Ge1 N4 O2 Si2 Ti1 (No. 1) was studied in GLLB-SC, where its calculated minimum direct energy gap equals 4.796 eV.

Within HSE06@PBE, ordered In0.5GaAl0.5O3 (No. 8) (under biaxial strain of -1.6% in the (001) plane) is found to have a calculated minimum direct energy gap of 4.233 eV.

cuprite cuprous oxide (uniaxial strain ∥ [111]: +3%, transverse dimensions constant) was studied in HSEsol, where its calculated minimum direct energy gap equals 1.924 eV. As measured, unstrained Cu2O (Pn-3m) has a band gap of 2.1 eV (298 K).

Within PBEsol, alpha-cristobalite silica (No. 96) (under 7.5 GPa pressure) is found to have a calculated minimum direct energy gap of 5.710 eV. Measurements on SiO2 (P42/mnm) at ambient pressure find an optical gap of 8.75 eV (single crystal, 290 K, optical absorption threshold).

Within HSE06@PBE, Ba2ZnTeO6 (Fm-3m) (+2% biaxial strain in the (001) plane) is found to have a calculated minimum direct energy gap of 2.269 eV.

ordered W0.25Mo0.75S2 (No. 25) was studied in GW (G0W0 from PBE), where its calculated minimum direct energy gap equals 1.810 eV.

Within HSE06@PBE, a two-dimensional crystal of Bi1 Br5 I1 Sb1 is found to have a calculated minimum direct energy gap of 3.299 eV.

lanthanum scandate (LaScO3) (No. 156) (under 3 GPa pressure) was studied in GW (G0W0 from PBE) (remark: doubtful: the step to a band edge, which was taken from another method's bands, may not hold here), where its calculated minimum direct energy gap equals 5.712 eV. Experiment gives LaScO3 (Pnma) at ambient pressure a band gap of 6.0 eV (onset of optical conductivity).